First-principles data

DFT (PBE) run on MnP-type VAs (space group Pnma, orthorhombic), +2% biaxial strain in the (010) plane finished: average volume per atom = 15.7 Å3/atom
rev-vdW-DF2 run on orthorhombic GeS (space group Pnma, orthorhombic) finished: average volume per atom = 20.9 Å3/atom [experiment: volume 20.48 Å³/atom (diffraction)]
DFT-LDA run on GeBiInS4 (space group R3m) finished: average volume per atom = 21.5 Å3/atom
DFT (PBEsol) run on perite (PbBiO₂Cl), -2% biaxial strain in the (100) plane finished: average volume per atom = 18.6 Å3/atom [experiment: unstrained PbBiO2Cl (Cmcm): volume 19.49 Å³/atom (diffraction)]
PET-MAD-S 1.6 (machine-learned potential) run on wurtzite-stannite Ag₂ZnSnS₄ finished: average volume per atom = 23.0 Å3/atom
PET-MAD-S 1.6 (machine-learned potential) run on ordered BaZr₀.₅Ti₀.₅O₃ (space group P4/mmm, tetragonal) finished: average volume per atom = 13.8 Å3/atom
PET-OMat-S (machine-learned potential) run on Fe₂Co₃Ni₃ (space group P4̄m2, tetragonal) finished: average volume per atom = 11.0 Å3/atom
PET-MAD-S 1.6 (machine-learned potential) run on Sb₃AsSe₃ (space group R3m, rhombohedral) finished: average volume per atom = 34.2 Å3/atom